First-principles data

When GaBP<sub>2</sub> [P3m1] is calculated with PET-MAD-S 1.6 (machine-learned potential), the V/N is 15.7 Å3/atom.

We ran DFT (LDA) on Na4SSe [P4/mmm] (+1% biaxial strain in the (001) plane) and found that its V/N is 23.5 Å3/atom.

We ran MACE-MPA-0 (machine-learned potential) on Li5TaS5 [C2/m] and found that its V/N is 18.5 Å3/atom.

When InBP2 [P-3m1] is calculated with r2SCAN+rVV10, the V/N is 16.9 Å3/atom.

When Cd<sub>6</sub>TeS<sub>3</sub>Se<sub>2</sub> [Cm] (-0.5% biaxial strain in the (001) plane) is calculated with Stillinger-Weber (force field), the V/N is 27.0 Å3/atom.

We ran DFT-PBE on PbAl<sub>2</sub>BaO<sub>6</sub> [R32] and found that its V/N is 11.7 Å3/atom.

When Co<sub>2</sub>Ti<sub>2</sub>GeSi [P-6] (+3% uniaxial strain along [0001]) is calculated with PET-OMat-S (machine-learned potential), the V/N is 13.5 Å3/atom.

As measured, Ag (Fm-3m) has a volume of 17.05 Å³/atom (293 K, diffraction). We ran LAK on elemental silver [Im-3m] and found that its V/N is 19.5 Å3/atom.

When Sc<sub>2</sub>BaSi<sub>2</sub>O<sub>8</sub> [P-3c1] is calculated with MACE-MPA-0 (machine-learned potential), the V/N is 17.1 Å3/atom.

We ran Tersoff (force field) on SiGe [Pm] (-2% uniaxial strain along [001]) and found that its V/N is 21.0 Å3/atom.

We ran DFT-PBE on WCoSr<sub>2</sub>S<sub>6</sub> [Fm-3m] (at 8 GPa) and found that its V/N is 19.1 Å3/atom.

We ran PBE+U on weberite-type FeMgNa<sub>2</sub>F<sub>7</sub> and found that its V/N is 13.0 Å3/atom.

When CuCaO<sub>2</sub> [P4/mmm] is calculated with DFT-PBE, the V/N is 12.0 Å3/atom.

Measurements on SiC (R3m) find a volume of 10.33 Å³/atom (diffraction). When silicon carbide [P6<sub>3</sub>/mmc] is calculated with PBE+D3(BJ), the V/N is 8.3 Å3/atom.

When lanthanum copper oxytelluride [P4/nmm] is calculated with MACE-MPA-0 (machine-learned potential), the V/N is 20.5 Å3/atom.

We ran revPBE+D3(BJ) on elpasolite AlNaRb<sub>2</sub>F<sub>6</sub> and found that its V/N is 15.1 Å3/atom.